First-principles data

Q: What does GGA-PBEsol give for scheelite-type WBaO<sub>4</sub> (-2% biaxial strain in the (001) plane)?
A: The total (electronic + ionic) dielectric constant is 9.4.
In experiments on unstrained WBaO4 (I41/a), the static permittivity is 8.4 (powder, microwave permittivity measurement).